DFT results

DFT (PBEsol) run on monoclinic MgCdZn2O4 (magnesium cadmium zinc oxide) [Pm] finished: effective mass of electrons = 0.16 m_0
DFT (r2SCAN) run on cubic Sr2ZrPbO6 (strontium zirconium lead oxide) [Fm-3m] finished: effective mass of electrons = 0.38 m_0
PBEsol+D3 run on tetragonal CdSnO2 (cadmium tin oxide) [P4mm] finished: E_f = -1.09 eV atom⁻¹
DFT (PBEsol) run on cubic SrSi2 (strontium silicide) [P4132] (remark: without LO-TO splitting) finished: top zone-centre optical mode = 418 1/cm
PET-MAD-S 1.6 (machine-learned potential) run on tetragonal ordered AlAs0.5Sb0.5 [P4/mmm] finished: E_f = -0.05 eV atom⁻¹
rev-vdW-DF2 run on Mo2S2TeSe [P3m1], -1% uniaxial strain along [11-20] finished: lattice parameter a = 3.288 Å, c-axis lattice parameter = 25.77 Å, ρ_calc = 6.409 g cm⁻³, mean NN distance = 2.487 Å, shortest Te nearest-neighbour distance = 2.712 Å, longest Te–neighbour distance in the first coordination sphere = 2.719 Å
r²SCAN0 run on MnBr2 (manganese bromide), two-dimensional (2D) nanosheet, ε_biax = +1.5% in plane finished: conduction band minimum below the vacuum level = 2.37 eV
PET-MAD-S 1.6+D3(BJ) (machine-learned potential) run on trigonal Te [P3121], -1% biaxial strain in the (0001) plane (remark: without LO-TO splitting) finished: top zone-centre optical mode = 135 1/cm [experimental value: unstrained Te (P3221): highest zone-centre phonon = 142 cm⁻¹ (Raman)]
DFT (PBEsol) run on trigonal TiSi7C8 [P3m1], under biaxial strain of -4.5% in the (0001) plane, other dimensions fixed finished: computed smallest direct gap = 1.384 eV
SCAN run on willemite-II Si3N4 [I-43d], biaxially strained by -1.5% in the (111) plane finished: volume per atom = 9.3 Å3/atom [experimental value: unstrained Si3N4 (P63/m): volume = 10.39 Å³/atom (150 K, diffraction)]
DFT (r2SCAN) run on monoclinic CaCrTaO5 (calcium chromium tantalum oxide) [C2/c] finished: magnetic moment per atom = 0.00 Bohr magnetons per atom
DFT (PBE) run on orthorhombic BaGe (barium germanide) [Cmcm], uniaxial [100] strain of +2% finished: density of states within about 0.2 eV of the Fermi energy = 0.323 states/eV per atom, mean Fermi speed = 3.510 10⁵ m/s, elastic strain energy = 2.005 meV/atom, σ (uniaxial, tension positive) = 1.004 GPa
PET-OMAD-S (machine-learned potential) run on rhombohedral ordered Mg0.5Hg0.5S [R3m] finished: E_f = -0.80 eV atom⁻¹
DFT (PBEsol) run on YNi5 [P6/mmm] finished: density of states within about 0.2 eV of the Fermi energy = 1.033 states/eV per atom, spin polarization near the Fermi level = -22.03 %, largest local spin magnetic moment μ_spin = 0.328 μ_B
DFT (PBE) run on orthorhombic ordered PbGe0.5Si2.5 [Cmm2], in the unit cell of Sn2GeSi5 finished: computed band-gap energy = 0.00 eV
DFT (PBEsol) run on monoclinic SmB3O6 [C2/c] finished: largest local spin magnetic moment μ_spin = 4.981 μ_B
r²SCAN+rVV10 run on trigonal WTiS2Se2 [P3m1], under 6 GPa finished: computed band-gap energy = 0.00 eV
SevenNet-l3i5 (machine-learned potential) run on tetragonal Sr3HfTi2O9 (strontium hafnium titanium oxide) [P4/mmm], biaxially strained by +2% in the (001) plane finished: elastic strain energy = 11.08 meV/atom, average in-plane normal stress (+ tensile, − compressive) = 6.607 GPa
DFT (r2SCAN) run on AlB2-type ThAl2, uniaxial [0001] strain of +2.4% (remark: without LO-TO splitting) finished: top zone-centre optical mode = 405 1/cm
HSE06@PBE run on monoclinic ordered CdS0.75Se0.25 [Cm], under 6 GPa finished: computed smallest direct gap = 1.966 eV
DFT (PBEsol) run on trigonal Ge6Si5C [P3m1], under biaxial strain of -2.4% in the (11-20) plane, other dimensions fixed finished: density of states within about 0.4 eV of the Fermi energy = 0.094 states/eV per atom, elastic strain energy = 16.58 meV/atom, average in-plane normal stress (+ tensile, − compressive) = -5.820 GPa
DFT (PBEsol) run on hexagonal HfSiC2 [P63mc] finished: lattice parameter a = 3.280 Å, c-axis lattice parameter = 11.11 Å, ρ_calc = 7.399 g cm⁻³, mean NN distance = 1.964 Å
DFT (PBE) run on cubic perovskite BaIrO3 finished: bulk modulus = 161 GPa
PBE+D3(BJ) run on orthorhombic AgNS2 [Imm2], under 2 GPa finished: density of states within about 0.2 eV of the Fermi energy = 0.444 states/eV per atom, mean Fermi speed = 4.268 10⁵ m/s